DFT results

* Cs2NaAlCl6 in Fm-3m: PET-OMat-S+D3(BJ) (machine-learned potential) cell volume per atom 27.0 Å^3/atom
* Mg7Sn in P-6m2, No. 187: PET-OMAD-S (machine-learned potential) cell volume per atom 22.3 Å^3/atom
* Hf3Ru3As2P in P-6, +3% biaxial strain in the (11-20) plane: DFT (PBEsol) cell volume per atom 16.0 Å^3/atom
* Ti3V2N5 in R-3m, at 15 GPa: GFN1-xTB (tight binding) cell volume per atom 7.9 Å^3/atom
* Ga2AlP2Sb in P3m1, No. 156: DFT (r2SCAN) cell volume per atom 23.2 Å^3/atom
* In2GaAlO6 in R3, No. 146, (0001) biaxial strain, ε = -1.5%: DFT (PBEsol) cell volume per atom 10.5 Å^3/atom
* InBiS2 in P-6m2, No. 187: SevenNet-l3i5 (machine-learned potential) cell volume per atom 31.4 Å^3/atom
* GeSSe in P3m1: PBE+D3(BJ) cell volume per atom 20.8 Å^3/atom
* MgRuO3 in R-3, No. 148: DFT (PBEsol) cell volume per atom 10.3 Å^3/atom
* LuF3 in Pm-3m, No. 221: PET-OMat-S (machine-learned potential) cell volume per atom 19.2 Å^3/atom
* TiWO5 in I4mm, No. 107: DFT (PBEsol) cell volume per atom 17.4 Å^3/atom
* MgGeN2 in P3m1, No. 156: revPBE cell volume per atom 12.6 Å^3/atom
* Ir2PtNiSi4 in Pm, No. 6, (100) biaxial strain, ε = -1.2%: DFT (PBEsol) cell volume per atom 13.7 Å^3/atom
* Sr2CP2Cl2 in C2/m, No. 12, (001) biaxial strain, ε = -1%: PET-OMat-S+D3(BJ) (machine-learned potential) cell volume per atom 26.3 Å^3/atom
* HfZr5N6 in P-6m2, No. 187, (11-20) biaxial strain, ε = -1.2%: DFT (PBE) cell volume per atom 11.9 Å^3/atom
* zinc blende TiC: LDA+SOC cell volume per atom 12.5 Å^3/atom [expt.: TiC (Fm-3m): volume 10.13 Å³/atom (diffraction)]
* MoSiC2 in P3m1, No. 156, (11-20) biaxial strain, ε = +1.5%: DFT (PBEsol) cell volume per atom 11.6 Å^3/atom
* spinel CdAl2O4 in Fd-3m, No. 227: CHGNet 0.3.0 (machine-learned potential) cell volume per atom 10.8 Å^3/atom
* L12 Ni3Fe in Pm-3m, No. 221, (001) biaxial strain, ε = +2%: EAM (force field) cell volume per atom 11.2 Å^3/atom [expt.: unstrained Ni3Fe (Pm-3m): volume 11.14 Å³/atom (diffraction)]
* Al3InP2As2 in Fmm2, No. 42: DFT (PBE) cell volume per atom 23.4 Å^3/atom
* CdSn2ZnO4 in P4mm, No. 99, at 1.5 GPa: PBE+D3(BJ) cell volume per atom 15.5 Å^3/atom
* defect chalcopyrite CdGa2S4 in I-4: DFT (PBEsol) cell volume per atom 22.1 Å^3/atom [expt.: volume 22.37 Å³/atom (diffraction)]
* CaCdO2 in P4/mmm, No. 123: WC cell volume per atom 14.3 Å^3/atom
* SiGe in Pmm2: DFT (PBEsol) cell volume per atom 21.2 Å^3/atom